At the r²SCAN level, W4MoGaB2 (space group I4/mcm) shows a density of 14.91 g/cm³, a decomposition energy (negative if stable) of 64 meV/atom, a cohesive energy per atom of 6.78 eV per atom and a N(E_F) of 0.46 per eV per atom.

According to r2SCANh, TlBa4Cu3O8 (space group I4/mmm) has a calculated lowest direct bandgap of 2.01 eV and a density of 6.72 g/cm³.

According to r²SCAN, La2Cr2As2O3 (space group I4/mmm) has a magnetic moment per atom of 0.00 μB/atom.

According to r2SCAN+rVV10, MgSnAsP (space group I212121) has a formation energy per atom of -0.40 eV per atom.

According to r2SCAN+U, Mn5H2F8 (space group Pmn21) has a modulus of rigidity (G) of 29 GPa and a modulus of elasticity in tension of 79 GPa.

At the the RPA on the volume (on PBEsol's orbitals) level, Li2O (space group Fm-3m) shows a V_RPA of 8.06 Å³/atom. Measurements on Li2O (Fm-3m) find a volume of 8.22 Å³/atom (diffraction).

According to r2SCAN+U, Li2V(PO4)F2 (space group P-1) (element: Li) has an avg. E_bind of Li in the lattice of 4.11 eV per atom, an average voltage for full Li extraction of 4.11 V, a relative volume increase over the lattice with all lithium extracted of -1.0 %, an energy above competing phases after complete Li removal of 51 meV/atom and a cathode specific energy vs. Li metal of 1114 Wh/kg.

According to HSE, KMgBr3 (space group R3m) has a calculated bandgap of 4.49 eV.

At the GGA-PBE level, Cu4Sc5O10 (space group C2/m) shows a magnetic moment per atom of 0.05 μB/atom.

According to r²SCAN, Pa3Pt3Bi4 (space group I-43d) has a volume of 24.9 Å³/atom.

According to GGA-PBE, Hf2ZrO6 (space group P42/mnm) has a density of 7.77 g/cm³, a decomposition energy (negative if stable) of 35 meV/atom and a cohesive energy per atom of 7.61 eV per atom.

At the GGA-PBE level, Lu2Mo3Si4 (space group P21/c) shows a formation energy per atom of -0.68 eV per atom.